{"formula": "monoclinic Hg3PbSe2Te2", "sg": "Cm", "xc": "PBEsol", "volume [Å³ per atom]": 32}
{"formula": "hexagonal ordered Ba0.75Sr0.25", "sg": "P-6m2", "xc": "vdW-DF3-opt1", "volume [Å³ per atom]": 55}
{"formula": "α-Al4SiC4", "case": "uniaxial [11-20] strain of +2.25%", "xc": "PET-OMat-S (machine-learned potential)", "volume [Å³ per atom]": 12, "measured": "unstrained Al4SiC4 (P63mc): volume 11.20 Å³/atom (298 K, diffraction)"}
{"formula": "cubic ordered Ba0.75Ca0.25", "sg": "Fm-3m", "xc": "rMS-RPBEl", "volume [Å³ per atom]": 62}
{"formula": "rhombohedral InCs3Cl6", "sg": "R-3", "xc": "Hartree-Fock", "volume [Å³ per atom]": 42}
{"formula": "tetragonal B3P2Sb", "sg": "P-4m2", "xc": "HSE06", "volume [Å³ per atom]": 14}
{"formula": "monoclinic SnCdCu2S2Se2", "sg": "C2", "case": "under biaxial strain of +1.5% in the (001) plane", "xc": "LDA", "volume [Å³ per atom]": 22}
{"formula": "orthorhombic Al3PSb2", "sg": "Imm2", "case": "under biaxial strain of +3% in the (001) plane", "xc": "r²SCAN", "volume [Å³ per atom]": 27}
{"formula": "BaRh2GaP", "sg": "Fmm2", "xc": "r²SCAN", "volume [Å³ per atom]": 21}
{"formula": "tetragonal Rb2SeBr4", "sg": "I4/mmm", "case": "under biaxial strain of +1% in the (110) plane", "xc": "rSCAN", "volume [Å³ per atom]": 39}
{"formula": "tetragonal ordered In0.2Ga0.8Sb", "sg": "I-4", "xc": "PET-OMAD-S (machine-learned potential)", "volume [Å³ per atom]": 30}
{"formula": "monoclinic ordered Ge0.5Si1.5C3", "sg": "Cm", "xc": "PBEsol", "volume [Å³ per atom]": 10}
{"formula": "tetragonal GaAsSe4", "sg": "P-42c", "xc": "HSE06+D3", "volume [Å³ per atom]": 29}
{"formula": "CdHg3SeS2Te", "sg": "Cm", "xc": "PBEsol", "volume [Å³ per atom]": 28}
{"formula": "tetragonal Ru2LaGe2", "sg": "I4/mmm", "xc": "PBEsol", "volume [Å³ per atom]": 18}
{"formula": "tetragonal ordered BeSe0.25Te0.75", "sg": "P-4m2", "xc": "PET-OMAD-S (machine-learned potential)", "volume [Å³ per atom]": 21}